DFT results

r2SCAN meta-GGA gives NbNi3Si2 (C2/m, No. 12) a cell volume per atom of 12 Å^3/atom.
r2SCAN meta-GGA predicts that FePt6Ga (P4/mmm, No. 123) has a cell volume per atom of 15 Å^3/atom.
r2SCAN meta-GGA predicts that Ca2Ni7GaP3 (I-4m2) has a cell volume per atom of 14 Å^3/atom.
r2SCAN meta-GGA gives Sc2Ru5Si3 (P4/mbm, No. 127) a cell volume per atom of 14 Å^3/atom.
r2SCAN meta-GGA predicts that NbMoGaC (P63mc, No. 186) has a cell volume per atom of 14 Å^3/atom.
r2SCAN+rVV10 predicts that C18H26F12HgN2P2S2 (P-1, No. 2) has a cell volume per atom of 10 Å^3/atom.
r2SCAN+U gives Ce2SiO4Se (Pbcm, No. 57) a cell volume per atom of 16 Å^3/atom. Experiment gives it a volume of 15.59 Å³/atom (153 K, diffraction).
r2SCAN+rVV10 gives LaAuSnS (R-3m, No. 166) a cell volume per atom of 27 Å^3/atom.